Computed values

SnSi5Ge6 (Cm, #8), uniaxially strained by +2.4% along [100] / PET-OMAD-S (machine-learned potential) / volume: 22.6 Å³ per atom
gamma-CuBr (F-43m, #216), uniaxially strained by -0.8% along [110] / PBEsol / volume: 21.8 Å³ per atom [lab value: unstrained CuBr (F-43m): volume = 23.03 Å³/atom (diffraction)]
CsBiO2 (R-3m, #166) / PBE+D3(BJ) / calculated band gap: 0.64 eV
ordered PbZr0.5Ti0.5O3 (P4/mmm, #123), at p = 5 GPa / MACE-MPA-0 (machine-learned potential) / volume: 13.3 Å³ per atom
FePt3 (P4/mmm, #123), (001) plane strained biaxially by +1.5% / MEAM (force field) / energy relative to the unstrained cell: 4.159 meV/atom / mean in-plane stress, positive in tension: 2.969 GPa
Ag3AuCu2Sn2 (Amm2, #38) / PBE+D3(BJ) / calculated band gap: 0.00 eV
BaSrIn4Bi4 (P-3m1) / r2SCAN / calculated band gap: 0.22 eV
TaSi5C6 (P3m1) / r2SCAN / density: 4.957 g/cm³ / mean distance to the nearest neighbour: 1.908 Å / lattice constant a: 3.119 Å / lattice constant c: 15.64 Å / mean distance from the Ta site to its 4 nearest neighbours: 2.068 Å
ordered Ge0.25Si0.75O2 (C2, #5), -2.25% biaxial strain parallel to (001), zero out-of-plane strain / SevenNet-0+D3(BJ) (machine-learned potential) / energy relative to the unstrained cell: 2.823 meV/atom / mean in-plane stress, positive in tension: -1.498 GPa
C (Fd-3m), at 8 GPa / GW (G₀W₀@PBE) / calculated band gap: 5.58 eV [lab value: C (diamond, Fd-3m) at ambient pressure: band gap = 5.6 eV]
ferberite (FeWO4) (P2/c, #13) / PBE / shortest distance from O to its first shell of neighbours: 1.827 Å / longest distance from O to its first shell of neighbours: 2.133 Å
1T-SnSe2 (P-3m1, #164) / rev-vdW-DF2 / lattice constant a: 3.865 Å / lattice constant c: 6.094 Å / density: 5.826 g/cm³ / mean distance to the nearest neighbour: 2.746 Å [lab value: a = 3.81, c = 6.14 Å (single crystal), density = 6.01 g/cm³ (trigonal)]
Ba2Mn2Sb3Bi (I4mm), -3% biaxial strain in the (001) plane / PBE / volume: 30.2 Å³ per atom
ordered HgS0.25Se0.75 (P3m1, #156), fixed Cd4SSe3 cell / PBEsol / lowest optical phonon at the zone centre (negative if imaginary): 16.83 cm⁻¹
CdPt7 (Fm-3m, #225) / PBEsol / bulk modulus: 260 GPa
TlHg3 (Pm-3m, #221) / PBEsol / volume: 25.4 Å³ per atom [lab value: volume = 24.72 Å³/atom (diffraction)]